DFT results

| compound | symmetry | system | measured | functional | remark | result |
|---|---|---|---|---|---|---|
| SnSeTe | Pnma, orthorhombic | - | - | WC | - | D(E) averaged from about 0.4 eV below to about 0.4 eV above E_F 0.282 states/eV per atom |
| intermetallic TiBi4 | C2/c, monoclinic | Hf_Ti, 1 in every 6 substituted | - | HSE06 | - | substitutional energy 0.22 eV |
| yttrium platinum copper germanide Y2Pt3CuGe4 | P-4m2, tetragonal | Cu_Y[0], 30 atoms per supercell | - | PBEsol | - | D(E) averaged from about 0.4 eV below to about 0.4 eV above E_F 0.440 states/eV per atom |
| (110)-oriented intermetallic Co2Pd3Ni4 surface | C2/m, monoclinic | d_slab = 10.2 Å | - | SevenNet-0 (machine-learned potential) | - | surface energy 1.78 J/m2 |
| (010)-oriented RbAu2PSe4 surface | I222, orthorhombic | d_slab = 12.0 Å | - | HSE06 | - | surface energy 0.07 J/m2 |
| intermetallic TiCoNiAl | F-43m, cubic | Pt_Co, 1 in every 8 substituted | - | PET-OMat-S (machine-learned potential) | - | substitutional energy -0.77 eV |
| titanium tungsten aluminum carbide Ti2W2AlC3 | P63mc, hexagonal | - | - | LDA | - | D(E) averaged from about 0.4 eV below to about 0.4 eV above E_F 0.272 states/eV per atom |
| Ti5C4N | R-3m, rhombohedral | O_N, 1 in every 4 substituted | - | PBEsol | - | D(E) averaged from about 0.4 eV below to about 0.4 eV above E_F 0.255 states/eV per atom |
| (100)-oriented intermetallic Mn3Ga2Al surface | Cmmm, orthorhombic | d_slab = 3.8 Å | - | PBEsol | - | total magnetic moment per atom 1.51 μB/atom |
| titanium ruthenium iron germanide TiRuFeGe | F-43m, cubic | (110) slab, d_slab = 4.2 Å | - | PBEsol+SOC | - | largest single-site spin moment (m_max) 1.626 Bohr magnetons; maximum absolute local orbital moment 0.098 Bohr magnetons |
| Ta2WMoS8 | P3m1 | Sb substituting for Ta (site 1 of 2), 1 in 6 | - | rVV10 | - | D(E) averaged from about 0.4 eV below to about 0.4 eV above E_F 0.305 states/eV per atom |
| Ta4Rh5 | - | (100) film, about 8 Å thick ({110} on the underlying cubic axes), with Co for the outermost Rh | - | HSE06 | doubtful: the result may owe much to the strain of another method's geometry | D(E) averaged from about 0.2 eV below to about 0.2 eV above E_F 0.549 states/eV per atom |
| (11-20)-oriented NaLuPo2 surface | R-3m, rhombohedral | d_slab = 4.4 Å | - | PBEsol+D3 | - | computed smallest valence-to-conduction band gap at the same k-point 1.711 eV |
| inverse perovskite Sr3SnO | - | S_Sn, 1 in every 8 substituted | - | HSEsol | - | net spin magnetic moment per cell 1.996 Bohr magnetons; largest single-site spin moment (m_max) 0.024 Bohr magnetons |
| intermetallic WCo2Ni | I4/mmm, tetragonal | - | - | PBEsol | - | D(E) averaged from about 0.2 eV below to about 0.2 eV above E_F 1.175 states/eV per atom; Fermi velocity averaged over the Fermi surface 2.196 10⁵ m/s; Hill-averaged shear modulus G_H 135.5 GPa; VRH-averaged elastic modulus E 352.6 GPa; elastic stiffness constant C11 406.4 GPa; elastic stiffness constant C12 239.5 GPa |
| tin sulfide SnS | P212121, orthorhombic | - | SnS (Pnma): volume = 24.54 Å³/atom (diffraction) | r2SCAN | - | mean atomic volume 26.6 Å³/atom |
| CrRh2 | P63/mmc | (10-10) surface, 6.9 Å film | - | GAM | doubtful | D(E) averaged from about 0.2 eV below to about 0.2 eV above E_F 1.228 states/eV per atom; electron spin polarization in an energy window around E_F 5.91 %; largest single-site spin moment (m_max) 2.948 Bohr magnetons |
| intermetallic AuInSn | Cm, monoclinic | Pb_In (site 2 of 4), 1 in every 12 substituted | - | LDA | doubtful: it includes the strain energy of another functional's geometry | substitutional energy 0.47 eV |
| AgSbGa2S5 | - | Sn_Sb in a sheet, 1 in every 4 substituted | - | HSE06 | doubtful | net spin magnetic moment per cell 0.006 Bohr magnetons; largest single-site spin moment (m_max) 0.001 Bohr magnetons |
| SnGe7Se7Te | Pmm2, orthorhombic | V_Se[0] (site 4 of 5), 32 atoms per supercell | - | r2SCAN | - | mean outward NN displacement Δr around the defect -0.621 Å |
| nickel bismuth fluoride NiBiF5 | C2/c, monoclinic | Pb_Bi, 1 in every 4 substituted | - | PBEsol | not the ground state | substitutional energy 0.78 eV |
| SrCaMgPAs | Cmc21 | neutral Sr-on-Ca antisite, 60-atom cell | - | r2SCAN | - | mean outward NN displacement Δr around the defect 0.051 Å; displacement d_max of the most displaced host atom 0.146 Å |
| intermetallic Ti4NbGa3 | I4/mmm, tetragonal | - | - | PET-OMAD-S (machine-learned potential) | without LO-TO splitting | highest optical phonon frequency at Γ 270 cm⁻¹ |
| magnesium hafnium tantalum nitride Mg3Hf2TaN6 | C2/m, monoclinic | - | - | r2SCAN | - | D(E) averaged from about 0.4 eV below to about 0.4 eV above E_F 0.159 states/eV per atom |